Computed values

In experiments on TaMoN (P4/nmm), the volume is 12.34 Å³/atom (diffraction). When the tantalum molybdenum nitride TaMoN in P4/nmm, no. 129 is calculated with GGA-PBEsol, the volume is 12 Å³/atom.
We ran r²SCAN on Co4Ir5 intermetallic in Immm, no. 71 and found that its shear modulus is 137 GPa and its Young's modulus is 354 GPa.
When In2Te2S in Cc (temperature: 300) is calculated with r²SCAN+rVV10, the lattice thermal conductivity in its best direction at 300 K by the Boltzmann equation in r2SCAN is 2.92 W/(m K), the mean lattice thermal conductivity with one isotope of each element at 300 K by the Boltzmann equation in r2SCAN is 2.29 W/(m K), the share of the heat-carrying phonons' scattering that is by four-phonon collisions at 300 K by the Boltzmann equation in r2SCAN is 14.1 %, the free path beyond which half of the heat is carried at 300 K by the Boltzmann equation in r2SCAN is 55.9 nm, the lattice thermal conductivity along a at 300 K by the Boltzmann equation in r2SCAN is 2.61 W/(m K) and the lattice thermal conductivity along b at 300 K by the Boltzmann equation in r2SCAN is 1.73 W/(m K).
When AgCd2AlS4 in I-42m is calculated with r²SCAN's bands fitted to HSE06's (with spin-orbit coupling), the band gap of the bands used, in HSE06 with spin-orbit coupling is 2.50 eV.
Measurements on BiSbTeSe2 (alloy, R-3m) find a bulk modulus of 46.5 GPa (high-pressure X-ray diffraction). We ran r²SCAN on BiSbTeSe2 in R3m and found that its bulk modulus is 23 GPa.
When the (01-12) surface of LaAuO2 in R-3m is calculated with r²SCAN, the surface energy is 0.6 J/m2.
When the strontium hafnium oxide Sr2Hf7O16 in R-3, no. 148 is calculated with r²SCAN0, the electronic permittivity is 3.84, the lowest optical vibration at Γ is 100 cm⁻¹ and the highest vibration at Γ, with the longitudinal shift is 811 cm⁻¹.
When K8As2Te in Immm is calculated with r²SCAN+rVV10, the volume is 35 Å³/atom.